{"compound": "Sc2InGaO6", "space_group": "R3", "system": "+1.5% strain applied along the [11-20] axis", "method": "mBJ", "theoretical bandgap energy [eV]": 5.15}
{"compound": "MgIn2HfN4", "space_group": "P2/m", "method": "DFT-LDA", "electron effective mass [m_0]": 0.28}
{"compound": "Sc3RhCu2Al3", "space_group": "P-62m", "method": "r2SCAN meta-GGA", "average volume per atom [A^3/atom]": 16.9}
{"compound": "In8O8Te3S", "space_group": "P4/mmm", "system": "on the lattice of Bi8O8Te3S", "method": "DFT (PBEsol)", "average nearest-neighbor distance [Å]": 2.454, "average nearest-neighbor distance at the 4-coordinate In site [Å]": 2.219}
{"compound": "MgGeO3", "space_group": "P21/m", "system": "at 3 GPa", "method": "rev-vdW-DF2", "remark": "doubtful", "hole effective mass m_h* harmonically averaged over directions [m_0]": 4.427}
{"compound": "NpAsSe", "space_group": "P4/nmm", "method": "DFT (PBEsol)", "net magnetization [μB per atom]": 1.19}
{"compound": "Bi2O2Se", "space_group": "Immm", "system": "in the Bi2O2S lattice", "method": "r2SCAN meta-GGA", "remark": "doubtful: a control may not isolate what it is meant to, or may not be quite as described", "theoretical bandgap energy [eV]": 0.75}
{"compound": "Ag2ZnSiS2Te2", "space_group": "C2", "method": "PET-MAD-S 1.6 (machine-learned potential)", "lowest optical phonon frequency at Γ (imaginary shown as negative) [1/cm]": 42.59}
{"compound": "BaCaPCl", "space_group": "R3m", "method": "r2SCAN meta-GGA", "remark": "doubtful", "hole effective mass m_h* harmonically averaged over directions [m_0]": 1.007}
{"compound": "C6H6F8O6", "space_group": "C2/c", "system": "at 3 GPa", "method": "DD-r²SCANH", "theoretical bandgap energy [eV]": 9.38}
{"compound": "Sn2CdBr6", "space_group": "P-31m", "method": "r²SCAN+rVV10", "hole effective mass m_h* harmonically averaged over directions [m_0]": 0.743}
{"compound": "Zr3PtS8", "space_group": "P-3m1", "method": "MACE-MPA-0 (machine-learned potential)", "remark": "doubtful: it includes the strain energy of another functional's geometry", "E_form [eV per atom]": -1.21}
{"compound": "zircon-type ScPO4", "space_group": "I41/amd", "method": "MACE-MPA-0 (machine-learned potential)", "average volume per atom [A^3/atom]": 10.9, "measured": "volume = 10.43 Å³/atom (diffraction)"}
{"compound": "PbFI", "system": "2D sheet, +1% in-plane uniaxial strain perpendicular to the shortest lattice vector", "method": "DFT-LDA", "remark": "without LO-TO splitting", "maximum zone-center phonon frequency (no LO-TO splitting) [1/cm]": 348}
{"compound": "MgCd4Zn3Te8", "space_group": "P3m1", "method": "DFT-LDA", "remark": "doubtful: it includes the strain energy of another functional's geometry", "E_form [eV per atom]": -0.31}
{"compound": "K8NaLi3As4", "space_group": "Imm2", "system": "in the K8NaLi3P4 lattice", "method": "GW (G0W0 from r²SCAN)", "theoretical direct band gap [eV]": 1.217}